Simulation summary

Calculations on rutile molybdenum(IV) oxide (001) (thickness t = 8.0 Å) with revPBE yield a work function Φ of 3.90 eV. Experimentally, MoO2 (monoclinic distorted rutile, P21/c) has a work function of 5.15 eV (VLEED).